Simulation summary

crystal & space group & system & functional & result & measured \\
\hline
InF$_3$ & R$\bar{3}$c & under biaxial strain of -1.5% in the (0001) plane & DFT-PBEsol & cell volume per atom 14.7 Å^3/atom & unstrained InF3 (R-3c): volume = 15.19 Å³/atom (diffraction) \\
C$_{10}$H$_{20}$MgO$_{12}$ & P$\bar{1}$ & under 1 GPa pressure & DD-r2SCANH & calculated direct band gap 6.107 eV & - \\
K$_2$BaTa$_2$O$_7$ & I4/mmm & - & DFT (LDA) & Debye temperature from elastic wave velocities 421.6 K & - \\
PtAg$_3$ & P6$_3$/mmc & unrelaxed symmetry: Cmcm & PET-OMAD-S (machine-learned potential) & Debye temperature from elastic wave velocities 180.0 K & - \\
Ti2FeCu9 & P4/mmm & - & PET-OMat-S (machine-learned potential) & lowest Γ-point phonon frequency excluding acoustic modes (imaginary reported as negative) 70.94 cm⁻¹ & - \\
VTiNbS$_6$ & Cm & - & PBEsol+DMFT & long-time d-shell moment in the paramagnet (maximum over sites) 0.762 μB; largest instantaneous d-shell magnetic moment 1.878 μB; effective mass enhancement 1.469 & - \\
Mn$_4$FePtNi$_4$ & P4mm & - & AM05 & net magnetization 2.04 μB per atom & - \\
In$_2$Te$_3$ & I4$_1$md & - & PET-OMat-S (machine-learned potential) & formation energy from the elements -0.32 eV atom⁻¹ & In2Te3 (F-43m): formation enthalpy = -47.4 kcal/mol (298 K, combustion calorimetry) \\
LaPdPtGe$_2$ & C2 & - & DFT-r2SCAN & near-Fermi-level density of states (DOS, window half-width ≈ 0.4 eV) 0.490 states/eV per atom & - \\
GeSe$_2$ & I$\bar{4}$2d & - & LAK & calculated E$_{gap}$ 2.21 eV & GeSe2 (amorphous): optical gap = 2.2 eV (optical absorption) \\
Zr$_4$Ti$_2$VBi & Amm2 & - & DFT-r2SCAN & calculated E$_{gap}$ 0.00 eV & - \\
Ba$_2$HfTaO$_6$ & P4/mmm & under biaxial strain of -1% in the (110) plane & BEEF-vdW & cell volume per atom 14.3 Å^3/atom & - \\